Calculated properties

| formula | symmetry | system | expt. | functional | remark | bulk elastic modulus [GPa] |
|---|---|---|---|---|---|---|
| hexagonal LiBeAs | P63/mmc | - | - | GGA-PBE | - | 49 |
| orthorhombic VTa3Si4 | Pmmm | - | - | PET-OMat-S (machine-learned potential) | - | 168 |
| rhombohedral InAlO3 | R3c | - | - | SevenNet-0+D3(BJ) (machine-learned potential) | - | 170 |
| monoclinic ordered SnPtS3.5Se0.5 | Cm | - | - | PET-OMAD-S (machine-learned potential) | - | 41 |
| tetragonal Mg2Co3O5 | I-4m2 | - | - | SevenNet-0 (machine-learned potential) | - | 118 |
| GeTiO4 | F-43m | - | - | GGA-PBE | - | 97 |
| tetragonal K2TaVS6 | P4/mmm | - | - | SevenNet-0 (machine-learned potential) | - | 67 |
| tetragonal MoRh | P4/mmm | - | - | GGA-PBEsol | - | 298 |
| rhombohedral ordered GaP0.6As0.4 | R3m | - | - | PET-MAD-S 1.6 (machine-learned potential) | - | 72 |
| monoclinic Zn3WN4 | P21 | - | - | MACE-MPA-0 (machine-learned potential) | - | 96 |
| monoclinic ordered AlTe0.5Se0.25S0.25 | Pm | - | - | MACE-MPA-0 (machine-learned potential) | - | 31 |
| hexagonal ordered NbGe0.5Sn0.5 | P-6m2 | - | - | PET-MAD-S 1.6 (machine-learned potential) | - | 144 |
| monoclinic ScGa2AlO6 | Cm | - | - | LDA | - | 174 |
| orthorhombic Na2PdAs2 | Cmcm | - | - | GGA-PBE | - | 26 |
| HfNbTi2O8 | C222 | - | - | PET-OMat-S (machine-learned potential) | - | 177 |
| trigonal Na3Cl2I | P-3m1 | - | - | PET-MAD-S 1.6 (machine-learned potential) | - | 24 |
| Rb | Im-3m | - | bulk modulus = 2.5 GPa (bcc) | rev-vdW-DF2 | - | 5 |
| hexagonal indium phosphide | P63mc | same cell size and shape as InAs | unstrained InP (F-43m): bulk modulus = 72.5 GPa | PET-OMAD-S+D3(BJ) (machine-learned potential) | - | 42 |
| rhombohedral ordered MgSn0.5Ge0.5O3 | R3 | - | - | rigid-ion Morse (force field) | - | 165 |
| wurtzite silicon carbide | - | hexagonal wurtzite as starting point | SiC (zinc blende (3C, beta), F-43m): bulk modulus = 225 GPa (quoted earlier experiment) | vdW-DF-cx | - | 220 |
| CuPt-ordered InAs0.5Sb0.5 | R3m | - | - | PET-MAD-S 1.6 (machine-learned potential) | - | 48 |
| rhombohedral Ni3SeO6 | R3 | - | - | PET-OMat-S (machine-learned potential) | not the ground state | 160 |
| In3AlSb2As2 | R3m | - | - | PET-MAD-S 1.6 (machine-learned potential) | - | 51 |
| L12 ScGa3 | - | - | - | r2SCAN+rVV10 | - | 86 |